1. RbLu₂ScO₅ (P3m1): G0W0 with spin-orbit coupling computed band gap 5.32 eV
2. GdRhC₂ (Amm2): DFT (r2SCAN) computed band gap 0.00 eV
3. Ba₂LaInO₅ (Ima2): hybrid DFT (HSE06) computed band gap 2.74 eV
4. TlAgHgTeSe (Cmc21): an optimally tuned hybrid with spin-orbit coupling computed band gap 1.40 eV
5. danburite (CaSi₂B₂O₈): an optimally tuned hybrid computed band gap 9.68 eV
6. antiperovskite Sc₃InC: DFT (r2SCAN) computed band gap 0.00 eV
7. NaRhTiO4 (Cmc21): hybrid DFT (HSE06) computed band gap 3.06 eV
8. Pb₃HgBr₆ (C2/m): r2SCAN+rVV10 computed band gap 2.05 eV
9. Cs₃TlPb₄ (Cmcm): DFT (r2SCAN) computed band gap 0.75 eV
10. BaNi3V2O8(OH)2 (R-3m): hybrid DFT (HSE06) computed band gap 3.34 eV
11. Cd(NH₃)I₂ (R3m): hybrid DFT (HSE06) computed band gap 3.30 eV
12. NaMnCl₄ (R-3): r2SCAN+U computed band gap 1.40 eV
13. Li2BeF4 (Fd-3m): DFT (PBE) computed band gap 8.73 eV
14. MgSn(BO₃)₂ (R-3c): DD-r2SCANH with spin-orbit coupling computed band gap 7.56 eV
15. lithium beryllium phosphate (R3): DD-r2SCANH computed band gap 10.78 eV
16. NaLaI₄ (P2/m): HSE06+D3 computed band gap 3.17 eV
17. Heusler Ni₂MnSb (Fm-3m): DFT (PBEsol) computed band gap 0.00 eV
18. BiSiTe₃ (R-3): hybrid DFT (HSE06) computed band gap 1.24 eV; vs observed: band gap = 0.25 eV (infrared absorption edge)
19. KCrPO₄ (Pmn2₁): r2SCAN+U computed band gap 2.17 eV
20. La₃Th₂Te₄I₂ (R-3m): vdW-DF3-opt2 computed band gap 0.00 eV
21. CrNi₃B₄ (Cmc2₁): DFT (r2SCAN) computed band gap 0.00 eV
22. SrCaGe (Pnma), start: r²SCAN: GW (G0W0@r2SCAN) computed band gap 1.02 eV
23. Rb₂PdSe₃S₃ (Pm): hybrid DFT (HSE06) computed band gap 1.76 eV
24. corundum-type gallia: hybrid DFT (HSE06) computed band gap 4.70 eV; vs observed: band gap = 5.1 eV (α, corundum)
25. Hf₂Co₂SbAs (I-42d): DFT (r2SCAN) computed band gap 1.36 eV
26. NaBaBi (F-43m): hybrid DFT (HSE06) computed band gap 1.23 eV
27. RuInGa₂ (P4₂/mnm): hybrid DFT (HSE06) computed band gap 0.00 eV
28. wurtzite MgSe (P63mc): HSEsol computed band gap 3.55 eV; vs observed: MgSe (zinc blende, F-43m): band gap = 4.05 eV (300 K)
29. Ca2ZnH6 (Fm-3m): DFT (r2SCAN) computed band gap 1.19 eV
30. MgB₂ON₂ (Cmc2₁): DFT (r2SCAN) computed band gap 5.27 eV
31. sulvanite Cu3VS4 (P-43m): DD-r2SCANH with spin-orbit coupling computed band gap 2.14 eV; vs observed: band gap = 1.3 eV (infrared absorption edge)
32. ordered TeI₀.₇₅Cl₀.₂₅ (P-1): r2SCAN+D4 computed band gap 1.23 eV